With DFT-PBEsol, we obtain for Fe₃Pd(110) surface [Fm3̄m, no. 225] (t_film = 8.3 Å) a net spin moment of 2.22 μB/atom.

In experiments on AlNi (CsCl structure (B2), Pm-3m), the work function is 4.81 eV ((110) face, photoemission low-energy cutoff). Calculations on AlNi(101̄0) surface [R3̄m, no. 166] (t_film = 5.5 Å) with DFT-PBE yield a workfunction of 4.45 eV.

Calculations on InAl3O6 [R3] with DFT (LDA) yield an E_form of -3.05 eV per atom.

With DFT (LDA), we obtain for a sheet of W2MoS3Se3 [Cm] (1 layer) (remark: doubtful) an electron affinity χ of 3.81 eV.

Calculations on ordered Hf₀.₂₅Zr₀.₂₅Ti₀.₅O₂ [P2, no. 3] with r²SCANh (remark: doubtful: it includes the strain energy of another functional's geometry) yield an energy relative to the composition-weighted average of ZrTiO₄ and HfTiO₄ in their P2/c forms of 0.219 meV/atom.

Calculations on Sn₃TiS₄Te₂Se₂ [Cm, no. 8] with PET-OMat-S (machine-learned potential) yield an E_form of -0.48 eV per atom.

With DFT-r2SCAN, we obtain for a neutral Rb-on-Au antisite in RbAuSe [Cmcm] (under +1.5% of biaxial strain in the (001) plane, 24-atom cell) a calculated largest energy gap near the Fermi level of 2.048 eV and a calculated HOMO-LUMO gap of 2.048 eV.

With MACE-MPA-0 (machine-learned potential), we obtain for a nanosheet of rhombohedral GeSe (1-layer slab) (remark: doubtful: it includes the strain energy of another functional's geometry) an E_form of -0.20 eV per atom.